DFT-r2SCAN gives monoclinic InSnF₃ (P2₁/c) a computed Kane energy E_P of the lowest direct interband transition of 0.24 eV.
r2SCAN, of the electrons alone, at long wavelengths predicts that orthorhombic Sr₄CoTaO₈ (Cmmm) has an index of refraction of 2.140 and a Δn of 0.051.
DFT-r2SCAN gives triclinic Sm₃(BO₃)S₃ (P1̄) a cell volume per atom of 17.4 Å3/atom.
DFT-r2SCAN predicts that triclinic Cs₂Na₃(CN₂)₂(N₃) (P1) has a density of 3.03 g/cc, a decomposition energy (negative if stable) of 45 meV atom⁻¹ and a cohesive energy per atom of 4.23 eV/atom.
DFT-HSE06 predicts that orthorhombic Ga₁₁P₉Se₂S (I2₁2₁2₁) has a cell volume per atom of 21.3 Å3/atom.
DFT-r2SCAN predicts that tetragonal Zr₃Te₂ (I4/mmm) has a density of 6.61 g/cc, a decomposition energy (negative if stable) of 29 meV atom⁻¹, a cohesive energy per atom of 5.17 eV/atom and a density of states at the Fermi level of 0.37 per eV per atom.
r2SCAN, from the optical spectrum predicts that rhombohedral Pd₄ZnAl₃ (R3) has a plasma frequency of the conduction electrons of 5.64 eV.
DFT-PBEsol predicts that cubic LiSn (Pm3̄m) has a cell volume per atom of 19.6 Å3/atom. Measurements on LiSn (P2/m) find a volume of 20.53 Å³/atom (diffraction).